DFT results

CaPb₂₃O₂₄ (space group Amm2, no. 38) / HSE06+D3 / net magnetic moment: 0.00 μB/atom
AsIO₅ (space group Cc, no. 9) / DD-r²SCANH with spin-orbit coupling / calculated band gap: 4.81 eV
Pd₆B (space group C2/c, no. 15) / DFT (PBEsol) / shear modulus: 45 GPa / Young's modulus: 125 GPa
PrNiSb (space group P63/mmc), (10-11) surface, no spin / DFT (r2SCAN) / surface energy: 1.12 J/m2
Tb₆HgSe₄ (space group Cmcm, no. 63), neutral Se vacancy defect / r²SCAN+rVV10 (remark: 4f moments left out) / change of the net moment by a vacancy: 0.00 μB
MgBeGe₂As₄ (space group I-4, no. 82) / DFT (r2SCAN) / formation energy: -0.26 eV/atom
Hg₂Ru₂O₇ pyrochlore / r²SCAN+rVV10 / Debye mean of the sound speeds: 3.42 km/s / highest sound speed in any direction: 5.92 km/s / lowest sound speed in any direction: 2.80 km/s / acoustic impedance of a polycrystal: 51.9 MRayl / least lattice thermal conductivity at 300 K by Cahill's model: 1.09 W/(m K)
Bi₁₇Sc₆AlO₃₆ (space group P1, no. 1) / r²SCANh / net magnetic moment: 0.00 μB/atom
Mg₇Si₈O₂₂(O₂) (space group C2/m, no. 12) / hybrid DFT (HSE06) / calculated band gap: 5.68 eV
CaPdIn₅ (space group P4/mmm, no. 123), neutral In vacancy defect / DFT (r2SCAN) / change of the net moment by a vacancy: 0.00 μB
Te4O9 (space group R-3) / HSE06+D3 / net magnetic moment: 0.00 μB/atom
ordered PbSe₀.₅S₀.₅ (space group R-3m, no. 166) / r²SCAN+rVV10 / bulk modulus: 57 GPa
Mg3Ni2Ga (space group Fd-3m) / DFT (r2SCAN) / shear modulus: 57 GPa / Young's modulus: 140 GPa
Nb₃GeN (space group Cmcm, no. 63) / DFT (r2SCAN) / density: 8.38 g/cm³ / energy above competing phases: 28 meV/atom / cohesive energy: 6.43 eV/atom / states at Fermi level: 0.40 per eV per atom
Mn₃Ni₁₂Sb (space group P4/mmm, no. 123) / DFT (r2SCAN) / density: 8.91 g/cm³ / energy above competing phases: 12 meV/atom / cohesive energy: 4.43 eV/atom / states at Fermi level: 0.51 per eV per atom
NaZnSb (space group P6₃/mmc, no. 194) / r²SCAN+rVV10 / volume: 25.2 Å³/atom; vs experiment: NaZnSb (P4/nmm): volume 24.61 Å³/atom (diffraction)